Calculated properties

With r²SCAN, we obtain for Al₃ZnY₃ (C2/m) a volume of 23.2 Å3/atom.
Calculations on calcite-type VBO₃ (R-3c) with r²SCAN+U yield a volume of 9.0 Å3/atom. Experimentally, VBO3 (R-3c) has a volume of 8.64 Å³/atom (diffraction).
With r²SCAN, we obtain for Sc2SbSe (Pnma) a volume of 23.4 Å3/atom.
Calculations on Zn₂Au₃Sr₂ (Cmcm) with r²SCAN yield a volume of 23.2 Å3/atom.
With r²SCAN+U, we obtain for K2NiCl3F (Immm) a volume of 22.4 Å3/atom.
Calculations on SnCaN₂ (I-42d) with r²SCAN yield a volume of 15.8 Å3/atom.
Calculations on GaCr₂ (I4/mmm) with r²SCAN yield a volume of 13.6 Å3/atom.
Calculations on Pt₆RhLa₂B (R-3m) with r²SCAN yield a volume of 18.6 Å3/atom.